DFT results

## MgO in Pm-3n
DFT-LDA results
lowest zone-center optical phonon frequency (negative if imaginary): 186.6 cm^-1
mean high-frequency relative permittivity: 2.603
long-wavelength index of refraction (isotropic average): 1.613
birefringence n_∥ − n_⊥ relative to the optic axis: 0.000
experiment: MgO (Fm-3m): electronic permittivity = 3 (square of refractive index), refractive index = 1.735 (at 589 nm)

## Rh in Fm-3m
DFT (PBE) results
electronic density of states near the Fermi level (within about 0.2 eV): 1.374 states/eV per atom
average band velocity magnitude at E_F: 5.885 10⁵ m/s
arithmetic mean of the Voigt and Reuss shear moduli: 155.0 GPa
Young's modulus (Voigt–Reuss–Hill average): 387.8 GPa
C11: 416.3 GPa
C12: 180.9 GPa
experiment: shear modulus = 147 GPa (fcc, 298 K, annealed), Young's modulus = 379.06 GPa (fcc), C11 = 412.6 GPa (single crystal, 300 K), C12 = 194 GPa (fcc, 300 K)

## PdTe2 in P-3m1, -2% biaxial strain in the (0001) plane
DFT-LDA results
electronic density of states near the Fermi level (within about 0.2 eV): 0.513 states/eV per atom

## alpha-quartz SiO2 in P3_221, (0001)-plane biaxial strain: +2.4%
DFT (PBE) results
remark: without LO-TO splitting
maximum zone-center phonon frequency (no LO-TO splitting): 1146 cm^-1
experiment: unstrained SiO2 (P3221): highest zone-centre phonon = 1157 cm⁻¹ (1.5 K, infrared reflectivity fit)

## PdMn in P4/mmm
DFT-LDA results
magnetization M: 0.00 μB/atom

## L12-ordered Fe3Pd, at 3 GPa
DFT (PBE) results
magnetization M: 2.11 μB/atom

## ordered AgI0.5Br0.5 in P4/nmm
DFT (PBE) results
lowest zone-center optical phonon frequency (negative if imaginary): 18.61 cm^-1

## InBSb2 in Cm
PBEsol+SOC results
remark: doubtful
average band velocity magnitude at E_F: 6.435 10⁵ m/s

## α-MgH2 in P42/mnm, at 16 GPa
r2SCAN meta-GGA results
calculated band-gap energy: 4.39 eV

## Zr2AgCu3 in P3m1, lattice fixed to that of Ti2AgCu3
r2SCAN meta-GGA results
calculated band-gap energy: 0.00 eV

## EuSn3 in P4/mmm
DFT-LDA results
magnetization M: 0.00 μB/atom

## SnGeSi2O8 in P2/m, (001)-plane biaxial strain: -1.2%
DFT (PBE) results
a: 4.387 Å
cell parameter along the b axis: 2.857 Å
cell parameter along the c axis: 9.043 Å
D_calc: 5.501 g/cm³
average nearest-neighbor distance ⟨d_NN⟩: 1.839 Å
minimum first-shell distance around Ge: 1.893 Å

## fcc Pt
SevenNet-l3i5 (machine-learned potential) results
atomic volume: 15.7 Å³ per atom
experiment: volume = 15.09 Å³/atom (diffraction)

## Bi3InN4 in Pm-3m
DFT-LDA results
electronic density of states near the Fermi level (within about 0.2 eV): 0.202 states/eV per atom
arithmetic mean of the Voigt and Reuss shear moduli: 72.76 GPa
Young's modulus (Voigt–Reuss–Hill average): 188.0 GPa
C11: 279.8 GPa
C12: 85.88 GPa
C44: 59.96 GPa

## Al6N5P in Cm
MACE-MPA-0 (machine-learned potential) results
atomic volume: 12.1 Å³ per atom

## ZrS2, sheet, uniaxial strain of +0.75% parallel to the shortest primitive vector
HSE06 hybrid DFT results
electron affinity (EA): 5.09 eV

## cubic PbTiO3, starting symmetry: Pmmm
DFT (PBE) results
remark: doubtful: it includes the strain energy of another functional's geometry
ΔE (vs. I4/m phase): 41.45 meV per atom

## rock-salt CaO in Fm-3m
GW (G0W0@PBE) results
calculated E_g (direct): 6.362 eV
experiment: smallest direct gap = 6.88 eV (NaCl structure, 2 K, at X)

## PAsO4 in Pnma
rev-vdW-DF2 results
conduction-band effective mass: 1.20 m0

## PtCoNiSi6 in P3m1
RPBE results
electronic density of states near the Fermi level (within about 0.2 eV): 0.199 states/eV per atom

## CO2 in C2/c
GLLB-SC results
hole effective mass (harmonic mean over directions): 2.075 m0

## BaSrZr2O6 in Pmm2
r2SCAN meta-GGA results
remark: doubtful
hole effective mass (harmonic mean over directions): 1.398 m0

## NaBr in P6_3/mmc, wurtzite input cell
revPBE results
bulk elastic modulus: 14 GPa
experiment: NaBr (Fm-3m): bulk modulus = 19.9 GPa (298 K)

## MgCu2TiO4 in C2/m, (100)-plane biaxial strain: +3%
DFT (PBE) results
a: 11.49 Å
cell parameter along the b axis: 3.153 Å
cell parameter along the c axis: 5.491 Å
D_calc: 4.462 g/cm³
average nearest-neighbor distance ⟨d_NN⟩: 1.893 Å
minimum first-shell distance around O: 1.842 Å